Computed values

According to HSE06, scandium(III) oxide (Sc2O3) (space group Pbca) (+3.6% biaxial strain parallel to (100)) has a calculated band gap of 5.61 eV. As measured, unstrained Sc2O3 (Ia-3) has a band gap of 6.0 eV (approximate).

At the r2SCAN+rVV10 level, C2H8MgN2O4Se2 (space group P21/c) (at 8 GPa) shows a calculated band gap of 3.64 eV.

According to sX-LDA, BeCu2SnSe4 (space group Aem2) has a calculated band gap of 0.00 eV.

At the PBEsol+DMFT level, Fe5RhPt2 (space group I4/mmm) (+1% biaxial strain parallel to (001)) shows a calculated band gap of 0.00 eV.

According to LAK, V3Cu (space group Pm-3m) has a calculated band gap of 0.00 eV.

According to HSE12s, La2Pd4As3Sb (space group P-4m2) has a calculated band gap of 0.00 eV.

At the HSE06@PBE level, KH2PO3Se (space group Cm) shows a calculated band gap of 5.13 eV.

According to evGW@r2SCAN, KTlO (space group C2/m) (+1.6% uniaxial strain along [100], other dimensions held) has a calculated band gap of 2.53 eV.

According to HSE06+D3(BJ), PtS2Cl6 (space group P-1) (at 2 GPa) has a calculated band gap of 3.04 eV.

At the HSE06+D3(BJ) level, NbPt2SSe5 (space group Cm) shows a calculated band gap of 0.00 eV.

According to vdW-DF, PdNi6Ag3Sn2 (space group P-3m1) (on the lattice of PdNi6Cu3Sn2) has a calculated band gap of 0.00 eV.

According to HSE06, RhNiCu3Al5 (space group P4mm) (+2% biaxial strain parallel to (100), zero out-of-plane strain) has a calculated band gap of 0.00 eV.

At the PBEsol level, VS (space group Pnma) (-0.8% biaxial strain in the (010) plane) shows a calculated band gap of 0.00 eV.

According to N12-SX, C2Cl3N (space group Cmc21) (at 3 GPa) has a calculated band gap of 5.73 eV.

According to HSE06@PBE, hydrogen bromide phase III (-2.4% biaxial strain parallel to (001)) has a calculated band gap of 5.80 eV.

According to HSE06, CdZn4Se5 (space group I-4m2) has a calculated band gap of 2.10 eV. In the lab, Cd0.2Zn0.8Se (alloy, zincblende, F-43m) shows a band gap of 2.37 eV (film, 300 K, spectroscopic ellipsometry).

At the HSE06 level, Ti3VCrN5 (space group R3m) (+1% biaxial strain parallel to (0001)) (remark: doubtful: the cell isn't fully relaxed) shows a calculated band gap of 0.00 eV.

At the TASK level, TaSn2S2Se4 (space group C2/m) shows a calculated band gap of 0.00 eV.

At the HSE06 level, Fe2Te (space group Cmcm) (lattice parameters set to Ni2Te values) shows a calculated band gap of 0.00 eV.

At the r2SCAN level, Sc3Cu4 (space group I4/mmm) shows a calculated band gap of 0.00 eV.

According to B1WC, RbGeBiI6 (space group P312) has a calculated band gap of 3.19 eV.

According to rVV10, C16H8F6O6S2 (space group P-1) (under 0.5 GPa pressure) has a calculated band gap of 1.77 eV.

At the HSE12 level, AgCNSe (space group Pnnm) (-2.4% biaxial strain parallel to (010)) shows a calculated band gap of 3.51 eV.

At the DD-RSH-CAM level, anti-B-sesquioxide-type trimagnesium dinitride shows a calculated band gap of 2.97 eV. In the lab, Mg3N2 (Ia-3) shows a band gap of 2.8 eV.